First-principles data

orthorhombic AlAs$_{4}$GaIn$_{2}$ in Pmm2
functional: r²SCAN+D4
bulk modulus B: 68 GPa

rhombohedral C$_{4}$GeSi$_{4}$Sn in R3m
functional: PET-OMat-S (machine-learned potential)
bulk modulus B: 142 GPa

trigonal S$_{3}$TaTeW in P3m1
functional: optB88-vdW
bulk modulus B: 55 GPa

CdHg5S6 in P31m
functional: PET-OMat-S (machine-learned potential)
bulk modulus B: 51 GPa

monoclinic NbO$_{4}$Y
functional: GGA-PBEsol
bulk modulus B: 154 GPa

rhombohedral O$_{3}$Y$_{2}$ in R-3c
functional: r2SCAN meta-GGA
bulk modulus B: 148 GPa
measured: O3Y2 (Ia-3): bulk modulus 148.9 GPa (polycrystal, 99.7% dense, ultrasonic)

tetragonal PSY$_{2}$ in P4/mmm
functional: AM05
bulk modulus B: 97 GPa

tetragonal B$_{2}$C$_{2}$Y in P4/mbm
functional: r2SCAN meta-GGA
bulk modulus B: 184 GPa
measured: bulk modulus 116 GPa (polycrystal)

cubic O$_{6}$Sr$_{2}$TeZn in Fm-3m
functional: GGA-PBE
bulk modulus B: 114 GPa

trigonal BrClCuLi in P3m1
functional: GGA-PBEsol
bulk modulus B: 38 GPa

monoclinic In$_{6}$SSe$_{5}$ in Cm
functional: PET-OMat-S+D3(BJ) (machine-learned potential)
bulk modulus B: 28 GPa

tetragonal AuPb$_{4}$Rh in I422
functional: PET-OMat-S (machine-learned potential)
bulk modulus B: 61 GPa

triclinic As$_{2}$Ga$_{5}$InP$_{4}$ in P1
functional: PET-OMAD-S (machine-learned potential)
bulk modulus B: 70 GPa

trigonal Cd$_{5}$Si$_{6}$TiY$_{3}$ in P31m
functional: PET-OMat-S (machine-learned potential)
bulk modulus B: 69 GPa

tetragonal Ca$_{4}$OPSb in I4mm
functional: DFT-LDA
bulk modulus B: 61 GPa

rhombohedral Ni$_{5}$Pt$_{2}$ in R-3m
functional: EAM (force field)
bulk modulus B: 182 GPa